DFT results

Within rVV10, Al1 Ga1 Te3 (P21/m) is found to have a V/N of 32.7 Å^3/atom. Within r2SCAN, Al6 Ba2 In1 Mg1 (C222) is found to have a V/N of 25.0 Å^3/atom. Mo5 V3 (P4/mmm) (at 16 GPa) was studied in PBEsol, where its V/N equals 13.6 Å^3/atom. Pb5SnS4Se2 (P-3m1) (+1.2% biaxial strain in the (11-20) plane) was studied in PBEsol, where its V/N equals 26.5 Å^3/atom. Mo2 N3 Ti2 (I4/mmm) was studied in PBEsol, where its V/N equals 10.5 Å^3/atom. Within SOGGA, Ag1 Au2 Zn1 (P4/mmm) (at 6 GPa) is found to have a V/N of 15.3 Å^3/atom. Within r2SCAN, Cd1 Hg2 S5 Zn2 (R3m) is found to have a V/N of 23.2 Å^3/atom. Al6 Ti2 Y1 (P6/mmm) was studied in r2SCAN+SOC, where its V/N equals 17.5 Å^3/atom. P2 Ru2 Y1 (I4/mmm) was studied in HISS, where its V/N equals 15.1 Å^3/atom. Within rVV10, Mo1 Re1 S3 Te1 (P3m1) (at 6 GPa) is found to have a V/N of 18.3 Å^3/atom. Within PBEsol+SOC, Ga1 Mg1 (R-3m) is found to have a V/N of 18.9 Å^3/atom. When Ga1 Mg1 (I41/a) is measured, the volume is 19.16 Å³/atom (diffraction). Mg1 Rh5 (P-62m) was studied in HSE06, where its V/N equals 13.9 Å^3/atom. sodium yttrium oxide (P63/mmc) (+1% uniaxial strain along [11-20]) was studied in r2SCAN+SOC, where its V/N equals 14.1 Å^3/atom. Experimentally, unstrained NaYO2 (C2/c) has a volume of 13.62 Å³/atom (diffraction). Within HSE06+D3(BJ), titanium disulphide (P63mc) (+0.8% biaxial strain in the (0001) plane) is found to have a V/N of 18.5 Å^3/atom. Measurements on unstrained TiS2 (C2/m) find a volume of 39.12 Å³/atom (diffraction). Ag1 Au1 Sc1 (I4mm) was studied in PET-MAD-S 1.6 (machine-learned potential), where its V/N equals 18.5 Å^3/atom. Al5AsSb4 (R3m) (-1.6% biaxial strain in the (0001) plane) was studied in r2SCAN, where its V/N equals 27.5 Å^3/atom. Within PET-OMat-S (machine-learned potential), Ag4Zn2Ge (Cmmm) is found to have a V/N of 17.9 Å^3/atom. Al1 Cu3 (I4/mmm) was studied in r2SCAN, where its V/N equals 12.1 Å^3/atom. A15 V3Pb was studied in rVV10, where its V/N equals 16.1 Å^3/atom. Experiment gives it a volume of 15.04 Å³/atom (diffraction). Within rigid-ion Morse (force field), CaMgO2 (Pmmn) (+0.8% biaxial strain in the (001) plane) is found to have a V/N of 11.8 Å^3/atom. Within PBEsol, Al1 As1 Ga1 N1 (Pmc21) is found to have a V/N of 15.9 Å^3/atom. C5 N1 Nb3 V3 (P4/mmm) was studied in MACE-MPA-0 (machine-learned potential), where its V/N equals 10.3 Å^3/atom. Within OFR2, Cs1 Li2 Rb1 S2 (P4mm) is found to have a V/N of 24.0 Å^3/atom. Within PBEsol, Co1 Cu5 (C2/m) is found to have a V/N of 11.2 Å^3/atom. Within HISS, Al1 Mo1 N2 Ti2 (Imm2) (at 16 GPa) is found to have a V/N of 10.9 Å^3/atom. Within r2SCAN, TiIr2Ga (P4/mmm) is found to have a V/N of 14.4 Å^3/atom. Cd3SnS3Te (R3m) was studied in r2SCAN+rVV10, where its V/N equals 27.8 Å^3/atom. Within PBEsol, Ge1 Si1 Sn2 (I212121) is found to have a V/N of 27.5 Å^3/atom. Within r2SCAN, Ru1 Si2 Ti2 (C2/m) is found to have a V/N of 14.7 Å^3/atom. Within HSE06, Ir5 Ni1 (P4/mmm) (-2% biaxial strain in the (110) plane) is found to have a V/N of 13.1 Å^3/atom. Within r2SCAN+SOC, Mo2 P3 (P-6m2) is found to have a V/N of 15.6 Å^3/atom. Sn2Ge2RuP4 (P1) was studied in r2SCAN, where its V/N equals 20.1 Å^3/atom.